DFT results

wurtzite GaN with Mg on 16.7% of the cation sites and Zr on 16.7% of the cation sites, stress-free, one quasi-random Ga32Mg8Zr8N48 cell
functional: DFT-LDA
remark: not checked against measurements
lattice constant a: 3.260 Å
lattice constant c: 5.166 Å

polar orthorhombic (Pca21) HfO2 with Nb on 3.12% of the cation sites and N on 1.56% of the anion sites, stress-free, one quasi-random Hf31NbO63N cell
functional: DFT-LDA
remark: not checked against measurements
lattice constant a: 5.181 Å
lattice constant b: 4.973 Å
lattice constant c: 4.997 Å

polar orthorhombic (Pca21) HfO2 with Mg on 3.12% of the cation sites and compensating vacancies on 1.56% of the O sites, (111) layer biaxially strained by -1%, one Hf31MgO63 quasirandom cell, no configurational averaging
functional: DFT-LDA
remark: not checked against measurements
lattice constant a: 5.153 Å
lattice constant b: 4.964 Å
lattice constant c: 4.990 Å

wurtzite AlN alloyed with Sc at 41.7% of the cation sites, (0001) layer biaxially strained by -3%, one Al28Sc20N48 quasirandom cell, no configurational averaging
functional: DFT (PBEsol)
remark: not checked against measurements
lattice constant a: 3.219 Å
lattice constant c: 5.163 Å

Zn/Ta co-doped zinc-blende AlN (25% Zn and 12.5% Ta, as fractions of cation sites), cell and ions relaxed to zero stress, single Al30Zn12Ta6N48 SQS cell
functional: DFT (PBEsol)
remark: not checked against measurements
lattice constant a: 4.482 Å

wurtzite GaN alloyed with Gd at 25% of the cation sites, cell and ions relaxed to zero stress, single Ga36Gd12N48 SQS cell
functional: r²SCAN+rVV10
remark: not checked against measurements
lattice constant a: 3.347 Å
lattice constant c: 5.305 Å

nitrogen-doped polar orthorhombic HfO2 (space group Pca2_1), N on 3.12% of anion sites, compensating V_O on 1.56% of O sites, Hf32O61N2 supercell, zero stress
functional: r2SCAN meta-GGA
remark: not checked against measurements
lattice constant a: 5.242 Å
lattice constant b: 5.032 Å
lattice constant c: 5.077 Å

polar orthorhombic (Pca21) Hf0.5Zr0.5O2 with Ta on 3.12% of the cation sites and N on 1.56% of the anion sites, stress-free, one quasi-random Zr16Hf15TaO63N cell
functional: r²SCAN+rVV10
remark: not checked against measurements
lattice constant a: 5.249 Å
lattice constant b: 5.036 Å
lattice constant c: 5.062 Å

wurtzite Al0.67Sc0.33N with La on 16.7% of the cation sites, stress-free, one quasi-random Al24Sc16La8N48 cell
functional: HSE06 hybrid DFT
remark: not checked against measurements
lattice constant a: 3.422 Å
lattice constant c: 5.154 Å

rock-salt Al0.67Sc0.33N with 12.5% of the cations replaced by Be and 4.17% of the N atoms removed for charge neutrality, cell and ions relaxed to zero stress, single Al26Sc16Be6N46 SQS cell
functional: r2SCAN meta-GGA
remark: not checked against measurements
lattice constant a: 4.235 Å

AlN with 4.17% cation-site La doping in the layered-hexagonal (h-BN-type) phase, layers held planar, cell and ions relaxed to zero stress, single Al46La2N48 SQS cell
functional: DFT (PBEsol)
remark: not checked against measurements
lattice constant a: 3.339 Å
lattice constant c: 4.242 Å

polar orthorhombic (Pca21) Hf0.5Zr0.5O2 with Ga on 6.25% of the cation sites and compensating vacancies on 1.56% of the O sites, (001) film at -1% biaxial strain, one quasi-random Hf15Zr15Ga2O63 cell
functional: DFT-LDA
remark: not checked against measurements
lattice constant a: 5.133 Å
lattice constant b: 4.936 Å
lattice constant c: 5.046 Å

hexagonal LaMg2Cu9 (space group P6_3/mmc)
functional: r2SCAN meta-GGA
lattice constant a: 5.035 Å
lattice constant c: 16.095 Å
experimental value: a = 5.073 Å (TbCu9Mg2 type)

zinc blende GaN doped with 8.33% Gd on the cation sites, cell and ions relaxed to zero stress, single Ga44Gd4N48 SQS cell
functional: DFT (PBEsol)
remark: not checked against measurements
lattice constant a: 4.563 Å

polar orthorhombic (Pca21) HfO2 with Zr on 25% of the cation sites, stress-free, one quasi-random Hf24Zr8O64 cell
functional: DFT (PBEsol)
lattice constant a: 5.235 Å
lattice constant b: 5.026 Å
lattice constant c: 5.049 Å

B1-phase AlN with Hf occupying 18.8% of the cation sites and 6.25% of the cation sites vacant for charge compensation, cell and ions relaxed to zero stress, single Al36Hf9N48 SQS cell
functional: DFT-LDA
remark: not checked against measurements
lattice constant a: 4.143 Å

AlN with 27.1% cation-site Sc doping in the layered-hexagonal (h-BN-type) phase, layers held planar, pinned to the wurtzite polymorph's (0001) surface mesh, biaxial in-plane strain of 0%, cation disorder from a single Al35Sc13N48 SQS
functional: DFT (PBEsol)
remark: not checked against measurements
lattice constant a: 3.235 Å
lattice constant c: 4.450 Å

cubic ScAu2In (space group Fm-3m)
functional: r2SCAN meta-GGA
lattice constant a: 6.739 Å
experimental value: a = 6.692 Å

polar orthorhombic (Pca21) HfO2 with Sc on 18.8% of the cation sites and compensating vacancies on 4.69% of the O sites, cell and ions relaxed to zero stress, single Hf26Sc6O61 SQS cell
functional: DFT-LDA
remark: not checked against measurements; the polar phase is strongly distorted; a more distorted form of the stress-free polar phase is lower
lattice constant a: 5.099 Å
lattice constant b: 4.993 Å
lattice constant c: 5.013 Å

zinc blende AlN with Dy on 8.33% of the cation sites, stress-free, one quasi-random Al44Dy4N48 cell
functional: DFT-LDA
remark: not checked against measurements
lattice constant a: 4.411 Å

rhombohedral Mg2Ni3P (space group R-3m)
functional: r2SCAN meta-GGA
lattice constant a: 4.9318 Å
lattice constant c: 10.7685 Å
experimental value: a = 4.971, c = 10.961 Å (X-ray diffraction)

layered hexagonal (held flat) AlN with Sc on 50% of the cation sites, stress-free, one quasi-random Al24Sc24N48 cell
functional: DFT (PBEsol)
lattice constant a: 3.499 Å
lattice constant c: 4.324 Å

anatase TiO2 with 1 Al for Ti and 1 P for Ti in 8 formula units, lowest arrangement found, stress-free, space group P1, the ideal anatase cell's axes a ≤ b
functional: DFT-LDA
remark: not checked against measurements
lattice constant a: 3.619 Å
lattice constant b: 3.806 Å
lattice constant c: 9.541 Å
volume per formula unit: 32.85 Å³
largest deviation of a cell angle from 90°: 1.1 degrees

Pca2₁ Hf0.5Zr0.5O2 with 6.25% Ge on the cation sites, (001) layer biaxially strained by +1%, one Hf15Zr15Ge2O64 quasirandom cell, no configurational averaging
functional: r2SCAN meta-GGA
remark: not checked against measurements
lattice constant a: 5.355 Å
lattice constant b: 5.079 Å
lattice constant c: 5.039 Å

rutile TiO2 with 4 La for Ti and 2 O vacancies in 8 formula units, lowest arrangement found, stress-free, space group Cc, the ideal rutile cell's axes a ≤ b
functional: DFT (PBEsol)
remark: not checked against measurements; the rutile cell is probably only metastable; the rutile cell is partly reconstructed
lattice constant a: 4.841 Å
lattice constant b: 4.841 Å
lattice constant c: 3.312 Å
volume per formula unit: 38.48 Å³
largest deviation of a cell angle from 90°: 7.2 degrees

Mg2Ni3Si (space group R-3m)
functional: r2SCAN meta-GGA
lattice constant a: 4.9487 Å
lattice constant c: 10.9702 Å
experimental value: a = 5.004, c = 11.089 Å

wurtzite AlN with Sr on 4.17% of the cation sites and Si on 4.17% of the cation sites, stress-free, one quasi-random Al44Sr2Si2N48 cell
functional: HSE06 hybrid DFT
remark: not checked against measurements
lattice constant a: 3.130 Å
lattice constant c: 5.013 Å

perovskite CaTiO3 with 6 Zr for Ti in 8 formula units, one quasi-random cell, stress-free, space group P21, pseudocubic axes a ≤ b ≤ c
functional: DFT-LDA
remark: not checked against measurements
lattice constant a: 3.909 Å
lattice constant b: 3.909 Å
lattice constant c: 3.922 Å
volume per formula unit: 59.89 Å³
mean bond angle at the anions that join octahedra: 145.7 degrees
largest deviation of a cell angle from 90°: 2.0 degrees

(Mg, Hf) co-doped layered hexagonal GaN with 8.33% Mg and 8.33% Hf on the cation sites, layers held flat, cell and ions relaxed to zero stress, single Ga40Mg4Hf4N48 SQS cell
functional: DFT (PBEsol)
remark: not checked against measurements
lattice constant a: 3.367 Å
lattice constant c: 4.657 Å

B1-phase GaN with Zn occupying 4.17% and Hf occupying 4.17% of cation sites, cell and ions relaxed to zero stress, single Ga44Zn2Hf2N48 SQS cell
functional: DFT-LDA
remark: not checked against measurements
lattice constant a: 4.206 Å

B1-phase AlN with Ca occupying 25% and Zr occupying 25% of cation sites, cell and ions relaxed to zero stress, single Al24Ca12Zr12N48 SQS cell
functional: r²SCAN+rVV10
remark: not checked against measurements
lattice constant a: 4.475 Å

defective rutile TiO2 with 2 O substituted by N and 1 additional O atom removed in a cell of 8 formula units, lowest-energy config. found, stress = 0, s.g. Imm2, ideal-rutile axes a ≤ b
functional: DFT (PBEsol)
remark: not checked against measurements
lattice constant a: 4.615 Å
lattice constant b: 4.615 Å
lattice constant c: 2.983 Å
volume per formula unit: 31.75 Å³
largest deviation of a cell angle from 90°: 2.0 degrees